Compound	Space group	System	observed	Method	V/N [Å³/atom]
ScRhAl	I4mm	-	-	DFT-r2SCAN	16.5
tetragonal LaMg6Zn2	P4/mmm, No. 123	-	-	DFT-r2SCAN	22.6
Sn2OI2	C2/m	-	-	DFT-HSE06	33.5
orthorhombic AgCdInPo3	C222_1, No. 20	-	-	r²SCAN+rVV10	37.0
tetragonal Ta3B2	P4/mbm, No. 127	-	-	DFT-r2SCAN	12.6
monoclinic PbY2Te4	P2/m, No. 10	-	-	r²SCAN+rVV10	35.3
monoclinic YSc2O4	Pm, No. 6	-	-	DFT-r2SCAN	11.6
monoclinic KLaCr2O8	P2_1/c, No. 14	-	volume 15.01 Å³/atom (diffraction)	DFT-HSE06	15.3
orthorhombic ScPdZn	Cmcm, No. 63	-	-	DFT-r2SCAN	17.1
triclinic Ca4AlZr4Ge7O28	P1, No. 1	-	-	DFT-r2SCAN	13.5
KCaBiCl6	P-31c	-	-	HSEsol	32.1
trigonal CaMg2As2	P-3m1, No. 164	-	volume 23.26 Å³/atom (diffraction)	HSE06+D3	22.1
YCo(CN)6	P63/mmc	-	-	DFT-r2SCAN	22.1
Cu7Ga	Fm-3m	-	-	DFT-r2SCAN	11.8
monoclinic La3Pd4Ga7	C2/m, No. 12	-	-	DFT-r2SCAN	19.7
tetragonal AgMg2GaTe4	I-42m, No. 121	-	-	r²SCANh	32.1
Cs8CoAu8I16Br7	P1	-	-	r²SCAN+rVV10	38.5
rhombohedral Co4GaGe3	R3, No. 146	no spin	-	DFT-r2SCAN	12.0
tetragonal Sc2Mg2Hf	I4/mmm, No. 139	-	-	DFT-r2SCAN	23.2
tetragonal NiRh3Zn4	P4/mmm, No. 123	-	-	DFT-r2SCAN	12.9
Li3CrV2O6	C2/m	-	-	r²SCAN+U+rVV10	8.8
tetragonal CaB2C2	I4/mcm, No. 140	-	-	HSE06+D3	10.2
tetragonal Sc4TaRu5	P4/mmm, No. 123	-	-	DFT-r2SCAN	16.2
AcN	P63mc	-	-	r²SCAN+rVV10	24.6